DFT results

stannite Cu2CdSnS4 (I-42m, #121) by SOGGA => volume 20.5 Å³ per atom
PbS (I4/mmm) by LDA => volume 24.9 Å³ per atom; vs lab value: PbS (Fm-3m): volume = 26.15 Å³/atom (diffraction)
Zn2Ge2PAs3 (P1, #1), under uniaxial strain of +1% in the [100] direction by r2SCAN => volume 22.1 Å³ per atom
LuBi (Pm-3m, #221) by r2SCAN => volume 27.8 Å³ per atom
InGa4P2N2Sb (Cm, #8) by PBEsol => volume 18.4 Å³ per atom
CClN (I4mm) by LDA => volume 21.0 Å³ per atom; vs lab value: CClN (Pmmn): volume = 21.63 Å³/atom (diffraction)
Pb9SnBi2 (P4/mmm, #123) by PBEsol => volume 29.8 Å³ per atom
C9H9ClO3 (P21) by rVV10 => volume 9.9 Å³ per atom; vs lab value: volume = 10.29 Å³/atom (122 K, diffraction)
ordered GaSe0.75S0.25 (P6_3mc, #186) by HSE06+D3 => volume 23.8 Å³ per atom
MgNi2Zn3Si2 (P3m1, #156) by PET-OMat-S (machine-learned potential) => volume 14.1 Å³ per atom
TaTcIrAl (F-43m, #216) by PBEsol => volume 14.7 Å³ per atom
C12H14Ru (P2_12_12_1, #19), 3 GPa by rVV10 => volume 7.4 Å³ per atom; vs lab value: C12H14Ru (P212121) at ambient pressure: volume = 8.68 Å³/atom (100 K, diffraction)
Ag3Zn6Ga2BO12 (I222, #23), +1.5% (010) biaxial strain by PBEsol => volume 11.8 Å³ per atom
Zn2Sc2S2Se3 (P-3m1, #164) by rev-vdW-DF2 => volume 23.5 Å³ per atom
C10H8N2S2 (P2_1/c, #14), 1 GPa by r2SCAN+D3(BJ)-ATM => volume 10.0 Å³ per atom; vs lab value: C10H8N2S2 (P21/c) at ambient pressure: volume = 10.94 Å³/atom (153 K, diffraction)
Ni2Ag6In (Immm, #71) by PBEsol => volume 15.6 Å³ per atom